DFT results

Calculations on Li2BeAs (space group P4/nmm) with DFT (r2SCAN) yield an energy of formation of -0.2 eV per atom.
Calculations on BeMgS2 (space group I-42d) with DFT (r2SCAN) yield an energy of formation of -1.4 eV per atom.
Calculations on AlF5K2 (space group P4/mmm) with r2SCAN, of the electrons alone, at long wavelengths yield a birefringence of 0.023 and a refractive index of 1.351.
With DFT (r2SCAN), we obtain for H2NaPd2 (space group I4/mmm) a density of 7.22 g/cm³, an energy above competing phases of 71 meV/atom, a cohesive energy of 2.95 eV/atom and a states at Fermi level of 0.17 per eV per atom.
With DFT (PBEsol), we obtain for BCaHRu (space group P4/nmm) a resistivity at 300 K of 56 μΩ cm.
Calculations on CaCs2HfO4 (space group I-4) with r2SCAN, of the electrons alone, at long wavelengths yield a refractive index of 1.734 and a birefringence of 0.029.
With r2SCAN, averaged at 300 K, we obtain for GeSi (space group P63mc) a mean hole mass of 0.41 mₑ.
With hybrid DFT (HSE06), we obtain for tetragonal MgMoO6Sr2 a volume of 12 Å³ per atom. Experiment gives MgMoO6Sr2 (P-1) a volume of 12.29 Å³/atom (diffraction).